Benchmark for NiAs-type ZrTe (P63/mmc)

Lattice constant c. Calculations give 7.874 Å with r2SCAN, 7.859 Å with PBEsol and 7.926 Å with PBE. Measurements give 6.647 Å (NiAs type) and 6.693 Å (diffraction).

Lattice constant a. Calculations give 3.763 Å with r2SCAN, 3.69 Å with PBEsol and 3.747 Å with PBE. Measurements give 3.953 Å (NiAs type), 3.95 Å (NiAs type) and 3.962 Å (NiAs type).

Volume. Calculations give 23.83 Å³/atom with r2SCAN+rVV10, 24.98 Å³/atom with LAK, 23.73 Å³/atom with optB86b-vdW, 22.82 Å³/atom with LDA, 24.01 Å³/atom with MACE-MPA-0 (machine-learned potential), 23.52 Å³/atom with HSE06, 24.28 Å³/atom with revPBE, 24.1 Å³/atom with PBE, 24.12 Å³/atom with r2SCAN, 23.53 Å³/atom with OFR2, 23.15 Å³/atom with PBEsol, 24.05 Å³/atom with PET-OMat-S (machine-learned potential), 23.47 Å³/atom with HISS+SOC and 23.87 Å³/atom with vdW-DF-cx. Experiment gives 22.75 Å³/atom (diffraction).